Fe2SiSe4 (Pnma): calculated and measured properties

Band gap
- calculated, r²SCAN+rVV10: 0.45 eV
- calculated, HSE06: 1.84 eV
- calculated, r²SCAN: 0.49 eV
- lab: 0.66 eV (olivine-type orthorhombic, diffuse reflectance spectroscopy)